DFT results

Within PBE, a two-dimensional (2D) nanosheet of zirconium(IV) telluride is found to have a near-Fermi-level density of states (DOS, window half-width ≈ 0.2 eV) of 0.299 states/eV per atom and a mean 2D Young's modulus of 40.07 N/m.

IrPtSi2 [P21/m] was studied in PBE, where its near-Fermi-level density of states (DOS, window half-width ≈ 0.2 eV) equals 0.138 states/eV per atom.

Within r²SCAN, TaNbMo2 [C2/m, monoclinic] is found to have a near-Fermi-level density of states (DOS, window half-width ≈ 0.2 eV) of 0.635 states/eV per atom and a mean carrier speed at the Fermi energy of 6.928 10⁵ m/s.

Within LDA+SOC, zirconium disulphide [Fm-3m, cubic] (remark: doubtful) is found to have a near-Fermi-level density of states (DOS, window half-width ≈ 0.2 eV) of 0.202 states/eV per atom.

Within PBE, SiMoN2 [P3m1] is found to have a near-Fermi-level density of states (DOS, window half-width ≈ 0.2 eV) of 0.116 states/eV per atom.

Within revPBE, BaPdZnAs2 [C2/m, monoclinic] is found to have a near-Fermi-level density of states (DOS, window half-width ≈ 0.2 eV) of 0.450 states/eV per atom.

Within PBEsol, cobalt digermanide [P-3m1, trigonal] (at a pressure of 4 GPa) is found to have a near-Fermi-level density of states (DOS, window half-width ≈ 0.2 eV) of 0.603 states/eV per atom and a mean carrier speed at the Fermi energy of 4.031 10⁵ m/s.

NaFe2As2 [I4/mmm, tetragonal] was studied in LDA, where its near-Fermi-level density of states (DOS, window half-width ≈ 0.2 eV) equals 0.787 states/eV per atom, its spin polarization P close to the Fermi level equals -28.76 % and its largest atomic spin magnetic moment equals 1.602 μB.

fct iron platinum was studied in WC, where its near-Fermi-level density of states (DOS, window half-width ≈ 0.2 eV) equals 0.678 states/eV per atom, its mean carrier speed at the Fermi energy equals 5.011 10⁵ m/s, its spin polarization P close to the Fermi level equals -41.93 % and its largest atomic spin magnetic moment equals 3.012 μB. Experimentally, it has an ordered moment of 2.8 μB (for Fe, by neutron diffraction, on a bulk sample).

Within PBEsol, IrAgCd4Al2 [R3m, rhombohedral] is found to have a near-Fermi-level density of states (DOS, window half-width ≈ 0.2 eV) of 0.370 states/eV per atom.

NbTiSi4 [F222, orthorhombic] was studied in r²SCAN, where its near-Fermi-level density of states (DOS, window half-width ≈ 0.2 eV) equals 0.246 states/eV per atom.

diamond cubic elemental tin was studied in SCAN, where its near-Fermi-level density of states (DOS, window half-width ≈ 0.2 eV) equals 0.072 states/eV per atom.

Within r²SCAN, Ni2NCl [P-4m2, tetragonal] is found to have a near-Fermi-level density of states (DOS, window half-width ≈ 0.2 eV) of 0.359 states/eV per atom and a mean carrier speed at the Fermi energy of 1.364 10⁵ m/s.

Eu2OTe [R-3m, rhombohedral] was studied in PBE (remark: doubtful), where its near-Fermi-level density of states (DOS, window half-width ≈ 0.2 eV) equals 0.578 states/eV per atom and its spin polarization P close to the Fermi level equals 94.97 %.

Within PBEsol, a two-dimensional (2D) nanosheet of niobium(IV) selenide (both in-plane lattice constants changed by +1.2%) is found to have a near-Fermi-level density of states (DOS, window half-width ≈ 0.2 eV) of 0.925 states/eV per atom, an energy difference ΔE with respect to the unstrained lattice of 3.976 meV/atom and a mean in-plane 2D stress (positive = tensile) of 1.454 N/m.

Ru2CoCu [Pmmm, orthorhombic] (+1.5% biaxial strain parallel to (001)) was studied in PBE (remark: doubtful), where its near-Fermi-level density of states (DOS, window half-width ≈ 0.2 eV) equals 1.377 states/eV per atom and its mean carrier speed at the Fermi energy equals 2.959 10⁵ m/s.